With PET-OMat-S (machine-learned potential), we obtain for Ag3Mg2Ni in R-3m, no. 166 (remark: without LO-TO splitting) an ω_max(Γ) of 270 1/cm.
Calculations on Ba4Zn3HgAs4 in P1 with r2SCAN+D3(BJ)-ATM yield an enthalpy of formation of -0.91 eV/atom.
With PBE0@PBE, we obtain for CaMoS4 in I41/a, no. 88 a calculated electronic band gap of 2.06 eV.
With PBEsol, we obtain for Ag3Mg3Pd2 in P-62m, no. 189 a compression modulus of 92 GPa.
With r2SCAN, we obtain for TeO3 in R-3c (-2% biaxial strain in the (0001) plane) a V/N of 11.2 Å3/atom. In the lab, unstrained TeO3 (R-3c) shows a volume of 11.27 Å³/atom (diffraction).
With revTPSS, we obtain for C15 Cr2Ti (-1.5% biaxial strain in the (001) plane) a N(E) within ~0.2 eV of EF of 0.533 states/eV per atom, a strain energy per atom of 6.247 meV atom⁻¹ and a ⟨σ∥⟩ (tension positive) of -4.792 GPa.
With vdW-DF3-opt2, we obtain for Hf2S3Se3Sn in R3, no. 146 a V/N of 24.2 Å3/atom.
Calculations on AlCo2Cu in I4/mmm, no. 139 with WC yield a net magnetic moment μ of 0.52 μB/atom.
Calculations on HfTaNbC2 in Imm2 (-1% biaxial strain in the (001) plane) with HSE06 yield a V/N of 13.5 Å3/atom.
With PBEsol, we obtain for BiCuO4 in Cmmm, no. 65 a N(E) within ~0.2 eV of EF of 0.387 states/eV per atom.
With PBEsol, we obtain for GaLi2LuS4 in I-4, no. 82 a static dielectric constant ε0 of 7.4.
With r2SCAN, we obtain for hafnium(IV) sulfide (HfS2) in R-3m, no. 166 (at 0.5 GPa) a calculated electronic band gap of 1.32 eV. In experiments on HfS2 (P-3m1) at ambient pressure, the band gap is 1.9 eV.